Experiment gives TaB2 (P6/mmm) a shear modulus of 228 GPa (powder) and a Young's modulus of 551 GPa (powder). With r²SCAN+D3, we obtain for AlB2-type TaB₂ an isotropic modulus of rigidity of 214 GPa, an E (polycrystalline average) of 527 GPa, an isotropic Poisson's ratio of 0.230, an elastic tensor component C11 of 641 GPa, an elastic tensor component C12 of 148 GPa and an elastic tensor component C13 of 222 GPa.